Computed values

[HSE06 hybrid DFT] CsOH (Cmc2_1): calculated band gap = 5.5 eV
[HSE06 hybrid DFT] Ba2(CN2)F2 (Fmm2): calculated band gap = 3.8 eV
[HSE06 hybrid DFT] Zn4TeCl6 (R3): calculated band gap = 4.7 eV
[HSE06 hybrid DFT] CoZrCl7 (C2/m): calculated band gap = 3.3 eV
[DD-r2SCANH with spin-orbit coupling] ordered Ga2Ge0.5Si0.5S2 (R3m): calculated band gap = 1.6 eV
[r2SCAN meta-GGA] Be7B (Fm-3m): calculated band gap = 0.0 eV
[r2SCAN+rVV10] PbCl6 (P4/mmm): calculated band gap = 1.3 eV
[HSE06 hybrid DFT] BiAsO4 (P4/nbm): calculated band gap = 2.9 eV
[HSE06 hybrid DFT] La2NI2Br (Ibam): calculated band gap = 3.7 eV
[HSE06 hybrid DFT] Mg2VN3 (Cc): calculated band gap = 2.6 eV
[r2SCAN meta-GGA] DyCu2In (Fm-3m) (remark: 4f levels left out): calculated band gap = 0.0 eV
[HSE06 hybrid DFT] MgMo3SeS3 (P-1): calculated band gap = 2.1 eV
[r2SCAN+rVV10] BaTeO3 (P21/m): calculated band gap = 3.1 eV; vs expt.: band gap 3.7 eV (powder, diffuse reflectance)
[HSE06 hybrid DFT] RaPb2F6 (Immm): calculated band gap = 5.7 eV
[G0W0 with spin-orbit coupling] LaI5 (P2_12_12): calculated band gap = 2.0 eV
[HSE06 hybrid DFT] Pr2O2Se (Amm2) (remark: 4f levels left out): calculated band gap = 3.3 eV